Calculated properties

Calculations on BaSrZrSnO6 (#216) (+3% uniaxial strain along [001]) with rigid-ion Morse (force field) yield a mean atomic volume of 14 Å³/atom.
As measured, unstrained ScPb2TaO6 (Fm-3m) has a highest zone-centre phonon of 830 cm⁻¹ (Raman scattering). With PET-OMat-S (machine-learned potential), we obtain for ScPb2TaO6 (Amm2) (+2% biaxial strain in the (001) plane) (remark: without LO-TO splitting) a maximum zone-center phonon frequency (no LO-TO splitting) of 678 1/cm.
Experiment gives unstrained BN (F-43m) a volume of 5.91 Å³/atom (diffraction). Calculations on w-BN (P63mc) (+0.5% uniaxial strain along [0001]) with MACE-MPA-0 (machine-learned potential) yield a mean atomic volume of 6 Å³/atom.
Experiment gives AgCl (Fm-3m) a band gap of 3.2 eV (indirect). With DFT (PBEsol), we obtain for AgCl (#186) a computed Eg of 1.0 eV.
Calculations on PbV2O6 (#62) (+2.4% shear strain between [001] and [010]) with PET-OMat-S (machine-learned potential) yield a strain-induced change in total energy of 1.001 meV/atom and a shear stress of 1.016 GPa.
In the lab, Fe0.5Pd0.5 (alloy, Fm-3m) at ambient pressure shows a saturation moment per atom of 1.604 μB. Calculations on L10 FePd (at 7.5 GPa) with DFT (PBE) yield a net magnetization of 1.6 μB per atom.
Calculations on PbGe2S3 (#71) with DFT (r2SCAN) yield a density of 5.625 g cm⁻³, an average nearest-neighbor distance of 2.705 angstrom, a lattice constant a of 3.927 angstrom, a lattice parameter b of 5.633 angstrom, a c lattice constant of 11.97 angstrom and an average S-site bond length (6 nearest neighbors) of 2.809 angstrom.
With SevenNet-0 (machine-learned potential), we obtain for Zr3Cu4Pb2 (#189) a Voigt–Reuss–Hill shear modulus of 18.14 GPa, an isotropic Young's modulus in the Voigt–Reuss–Hill (VRH) scheme of 51.09 GPa, a C11 of 104.3 GPa, a C12 of 86.16 GPa, a C13 of 85.00 GPa and a C33 of 111.7 GPa.
Calculations on Ge3Si3N8 (P-6) (-1.2% biaxial strain in the (0001) plane) with DFT (PBEsol) yield a lattice constant a of 7.741 angstrom, a c lattice constant of 3.011 angstrom, a density of 4.401 g cm⁻³, an average nearest-neighbor distance of 1.756 angstrom, a minimum distance from Si to its nearest neighbors of 1.722 angstrom and a maximum distance from Si to its first-shell neighbors of 1.751 angstrom.
With PET-MAD-S 1.6 (machine-learned potential), we obtain for NbSiC2 (#156) a bulk modulus K of 200 GPa.
With LAK, we obtain for CdHgSe2 (P4/mmm) (started as P4/mmm) a D(E) averaged from about 0.2 eV below to about 0.2 eV above EF of 0.268 states/eV per atom and a mean Fermi velocity ⟨vF⟩ of 5.150 10⁵ m/s.
With GFN1-xTB (tight binding), we obtain for osbornite (TiN) (-1.5% biaxial strain in the (001) plane) (remark: without LO-TO splitting) a maximum zone-center phonon frequency (no LO-TO splitting) of 326 1/cm.
With DFT (PBEsol), we obtain for ordered Sn0.25Ge0.25Si0.5Se2 (#47) a mean atomic volume of 23 Å³/atom.
Calculations on ZrNbSi2 (#47) (at 10 GPa) with DFT (PBEsol) yield a lowest Γ-point phonon frequency excluding acoustic modes (imaginary reported as negative) of 72.40 1/cm.
With hybrid DFT (HSE06), we obtain for a sheet of CoCl2 a maximum atom-resolved spin moment of 2.681 μB.
Calculations on GdSeS (#129) with MACE-MPA-0 (machine-learned potential) (remark: without LO-TO splitting) yield a maximum zone-center phonon frequency (no LO-TO splitting) of 230 1/cm.
With DFT (PBE), we obtain for TlIn3SbBi3 (Amm2) a mean atomic volume of 31 Å³/atom.
With r2SCAN+rVV10+SOC, we obtain for a two-dimensional structure of PbO (+1.5% biaxial strain in its plane) a strain-induced change in total energy of 3.485 meV/atom and a mean in-plane 2D stress (positive = tensile) of 0.932 N/m.
With DFT (PBE), we obtain for GeTiO4 (#216) a lattice constant a of 8.220 angstrom, a density of 2.207 g cm⁻³, an average nearest-neighbor distance of 1.761 angstrom, a minimum distance from Ti to its nearest neighbors of 1.808 angstrom and a maximum distance from Ti to its first-shell neighbors of 1.808 angstrom.
With DFT (PBEsol), we obtain for ordered ScGa0.5Al0.5Se3 (#146) (remark: without LO-TO splitting) a maximum zone-center phonon frequency (no LO-TO splitting) of 321 1/cm.
With MACE-MPA-0 (machine-learned potential), we obtain for FeCoSn2 (P6/mmm) a bulk modulus K of 122 GPa.
With MACE-MPA-0 (machine-learned potential), we obtain for ordered Ga1.5Al0.5O3 (#146) a mean atomic volume of 10 Å³/atom.
With MACE-MPA-0 (machine-learned potential), we obtain for NaCdHBr2 (Pmmm) a mean atomic volume of 23 Å³/atom.
Calculations on Ta2MoRu3Si3 (#38) with rev-vdW-DF2 (remark: doubtful: the average over energy may be far from the value at the Fermi level itself, and can even change the other way) yield a D(E) averaged from about 0.2 eV below to about 0.2 eV above EF of 0.688 states/eV per atom.